First-principles data

1. (010) La6NO5 surface in C2/m, 16.3 Å thick: DFT-HSE06 work function 2.84 eV
2. HfWS4 in P21, (100) surface, 11.3 Å film: DFT-HSE06 (remark: doubtful) electron affinity 5.19 eV
3. SrCaNI in R3m, neutral strontium vacancy, 28 atoms per supercell: DFT-r2SCAN theoretical widest gap near the Fermi level 2.013 eV, theoretical gap between filled and empty levels 0.349 eV
4. (11-20) SrMgPd4Sn2 surface in R-3m, 9.0 Å thick: DFT-HSE06 (remark: doubtful) density of states within about 0.2 eV of the Fermi level 0.341 states/eV per atom
5. Mg5Rh4In in P4/mmm, neutral magnesium self-interstitial, 40 atoms per supercell: DFT-r2SCAN density of states within about 0.4 eV of the Fermi level 0.437 states/eV per atom
6. B20 RuGe in P2_13, manganese dopant on a ruthenium site, sublattice concentration 1/16: PBEsol0 theoretical widest gap near the Fermi level 1.007 eV, theoretical gap between filled and empty levels 1.007 eV, net spin moment of the cell 5 μB, largest spin moment on one atom 4.096 μB; vs measured: undoped RuGe (B20 cubic, P213): band gap 0.15 eV (ceramic, electrical resistivity)
7. Mg2Cd3Te5 in Cm, neutral tellurium vacancy (site 2 of 5), 30-atom cell, chemical potentials of the pure elements: PET-MAD-S 1.6 (machine-learned potential) defect formation energy 3.67 eV
8. A15 V3Ge in Pm-3n, Rh substituting for Ge, 1 in 8: optPBE-vdW density of states within about 0.4 eV of the Fermi level 1.157 states/eV per atom
9. (11-20) Ti6GaC surface in R-3, 3.9 Å thick: HISS (remark: doubtful: it includes the strain energy of another functional's geometry) surface energy 2.25 J/m2
10. ZrTiCu, (110) film, about 9 Å thick, with Li for the outermost Cu: DFT-PBEsol work function 3.44 eV
11. Rb2Ni3S4 in Fmmm, (110) surface, 5.0 Å film: r2SCAN+rVV10 (remark: doubtful: it includes the strain energy of another functional's geometry) surface energy 0.92 J/m2
12. Nb5Si4 in P6_3/mcm, neutral boron at an interstitial site, 36 atoms per supercell: DFT-r2SCAN density of states within about 0.4 eV of the Fermi level 0.523 states/eV per atom
13. MgCd4O5 in I-4: DFT-r2SCAN mean electron mass 0.14 m_e
14. In3Ga2AsSb4 in Cm: DFT-PBEsol shear modulus (Hill average) 25.16 GPa, Young's modulus (Hill average) 64.28 GPa, Poisson's ratio (Hill average) 0.277, Vickers hardness (empirical estimate) 3.799 GPa, longitudinal speed of sound in a polycrystal 3.803 km/s, transverse speed of sound in a polycrystal 2.111 km/s
15. (010) Mg2Cd2HgS5 surface in Cm, 4.1 Å thick: DFT-HSE06 surface energy 0.37 J/m2
16. (11-20) PdAuSnSb surface in P3m1, 8.4 Å thick: DFT-HSE06 work function 4.67 eV
17. TiV2SnO in Cmcm: PBEsol+DMFT largest lasting moment of a d shell in the paramagnet 0.324 μB, largest instantaneous moment of a d shell 1.895 μB, mass enhancement of the quasiparticles 1.393
18. (100) ZnSeF surface in C2, 17.0 Å thick: HSEsol theoretical band gap 2.23 eV
19. Ti4RuPd in P4/mmm: DFT-PBEsol volume 15.1 Å³/atom
20. (100) Zr2Ag3 surface in P4/nmm, 3.5 Å thick: mBEEF (remark: doubtful: it includes the strain energy of another functional's geometry) surface energy 1.51 J/m2
21. (10-10) Ir5Co surface in P-62m, 16.1 Å thick: DFT-PBEsol (remark: not the ground state) density of states within about 0.2 eV of the Fermi level 1.284 states/eV per atom, spin polarisation near the Fermi level -1.95 %, largest spin moment on one atom 1.523 μB
22. BeCdSe2 in I-42d, boron dopant on a beryllium site, sublattice concentration 1/8: DFT-r2SCAN theoretical widest gap near the Fermi level 2.081 eV, theoretical gap between filled and empty levels 0.000 eV
23. Cd6HgS5Se2 in R3m, neutral selenium vacancy (next to 1 Cd and 3 Hg), 42-atom cell, chemical potentials of the pure elements: PET-MAD-S 1.6+D3(BJ) (machine-learned potential) defect formation energy 1.54 eV
24. (11-20) KCuTe surface in P-6m2, 11.0 Å thick: DFT-PBEsol surface energy 0.40 J/m2